Simulation summary

Within DFT-HSE06, Cd1 Cl2 H2 O2 Pb1 in P3m1 is found to have a ΔH_f of -1.13 eV atom⁻¹.
C7 Ge5 Ti2 in R3m was studied in DFT-HSE06, where its volume equals 12.2 Å3/atom.
C1 Ti1 W1 in P-3m1 was studied in PET-MAD-S 1.6 (machine-learned potential), where its Hill shear modulus equals 107.8 GPa, its E_Hill equals 276.5 GPa, its elastic modulus C11 equals 394.2 GPa, its elastic modulus C12 equals 114.7 GPa, its elastic modulus C13 equals 124.2 GPa and its elastic modulus C33 equals 395.5 GPa.
Ti3Mo2 in I4/mmm was studied in DFT (LDA), where its average DOS within approximately ±0.2 eV of the Fermi level equals 1.567 states/eV per atom.
Ti2AlN in P63/mmc was studied in DFT-r2SCAN, where its a-axis length equals 2.978 Å, its c-axis length equals 13.61 Å, its density equals 4.345 g/cc and its ⟨d_NN⟩ equals 2.263 Å. As measured, it has a = 2.989, c = 13.614 Å (211 MAX phase) and a density of 4.29 g/cm³ (H phase, from X-ray lattice parameters).
Within DFT-PBEsol, Co8 Lu3 Yb1 in P-4m2 is found to have a spin polarization near the Fermi level of -49.36 % and a maximum site-projected spin moment of 1.174 μB.
Within AM05, orthorhombic nickel germanide in Pnma is found to have an average DOS within approximately ±0.2 eV of the Fermi level of 0.297 states/eV per atom.
Cu3 Mg4 Rh1 in P4/mmm was studied in MS0, where its average DOS within approximately ±0.2 eV of the Fermi level equals 0.418 states/eV per atom.
Ge1 Si3 in I-42d was studied in DFT-PBEsol (remark: without LO-TO splitting), where its highest phonon wavenumber at q = 0 (without LO–TO splitting) equals 492 cm-1. In experiments on Si0.75Ge0.25 (diamond-type random alloy, Fd-3m), the highest zone-centre phonon is 502 cm⁻¹ (film, 300 K, Raman scattering).
Within optB88-vdW, Li3MoSe3F3 in R3 is found to have an average DOS within approximately ±0.2 eV of the Fermi level of 0.056 states/eV per atom.
Ag1 Au1 Hf8 Rh2 in I4/mmm (-3% biaxial strain in the (110) plane) was studied in DFT-PBEsol (remark: without LO-TO splitting), where its highest phonon wavenumber at q = 0 (without LO–TO splitting) equals 185 cm-1.
Within DFT-r2SCAN, Au1 In1 Zr1 in F-43m (-1.5% biaxial strain in the (111) plane) is found to have a volume of 22.1 Å3/atom.